## LiAgS (P42/mmc)
r²SCAN results
average volume per atom: 18.1 Å³/atom

## Cs2FCl (P4/mbm)
SevenNet-l3i5 (machine-learned potential) results
average volume per atom: 34.6 Å³/atom

## BiSbS3 (Cm)
PET-OMat-S+D3(BJ) (machine-learned potential) results
average volume per atom: 24.3 Å³/atom

## TaLuO$_4$ (Cmmm)
GGA-PBEsol results
average volume per atom: 12.8 Å³/atom
measured: TaLuO4 (P2/c): volume 11.92 Å³/atom (diffraction)

## CoNi2Si6 (P-3m1)
PET-OMat-S (machine-learned potential) results
average volume per atom: 13.1 Å³/atom

## In3AlGa2P3As3 (P31m)
r²SCAN results
average volume per atom: 24.2 Å³/atom

## CdP2 (Pna21)
GGA-PBE results
average volume per atom: 23.9 Å³/atom
measured: volume 23.07 Å³/atom (diffraction)

## LiTaO3 (C2/m)
GGA-PBE results
average volume per atom: 12.5 Å³/atom
measured: LiTaO3 (R3c): volume 10.56 Å³/atom (diffraction)

## Janus PtSSe
PBE+D3(BJ) results
average volume per atom: 18.4 Å³/atom

## ordered KPt$_2$Se$_{1.5}$S$_{1.5}$ (Cm)
GGA-PBE results
average volume per atom: 25.3 Å³/atom

## ordered Sn$_{0.25}$Ge$_{0.75}$C (Pm)
PET-OMat-S (machine-learned potential) results
average volume per atom: 13.7 Å³/atom

## Al$_{10}$InYN$_{12}$ (P$\bar{1}$)
GGA-PBE results
average volume per atom: 9.5 Å³/atom